Simulation summary

Formula & Space group & observed & Functional & Result \\
\hline
Y$_2$Ag$_3$BiS$_6$ & C2/m & - & hybrid DFT (HSE06) & calculated minimum direct energy gap 2.33 eV; calculated E$_g$ (with SOC) 1.54 eV; calculated lowest direct bandgap including spin-orbit interaction 1.93 eV \\
CdHfSiO$_5$ & C2/c & - & DFT (r2SCAN) & calculated minimum direct energy gap 3.61 eV; calculated E$_g$ (with SOC) 3.56 eV \\
Ra$_2$ZnTeO$_6$ & Fm-3m & - & hybrid DFT (HSE06) & calculated minimum direct energy gap 2.24 eV; calculated E$_g$ (with SOC) 2.24 eV; calculated lowest direct bandgap including spin-orbit interaction 2.24 eV \\
CrZrTi$_2$S$_6$ & R3 & - & hybrid DFT (HSE06) & calculated minimum direct energy gap 0.54 eV \\
Ba$_4$AlNbO$_8$ & Cmmm & - & hybrid DFT (HSE06) & calculated minimum direct energy gap 4.16 eV; calculated E$_g$ (with SOC) 4.13 eV \\
C$_{26}$H$_{34}$Ag$_2$N$_{10}$O$_6$ & P-1 & - & hybrid DFT (HSE06) & calculated minimum direct energy gap 4.03 eV; calculated E$_g$ (with SOC) 3.98 eV \\
CaTi$_2$O$_5$ & Cmcm & - & hybrid DFT (HSE06) & calculated minimum direct energy gap 4.43 eV; calculated E$_g$ (with SOC) 4.41 eV \\
HgCd(SCN)4 & I-4 & band gap 3.27 eV & hybrid DFT (HSE06) & calculated minimum direct energy gap 3.73 eV; calculated E$_g$ (with SOC) 3.60 eV; calculated lowest direct bandgap including spin-orbit interaction 3.73 eV \\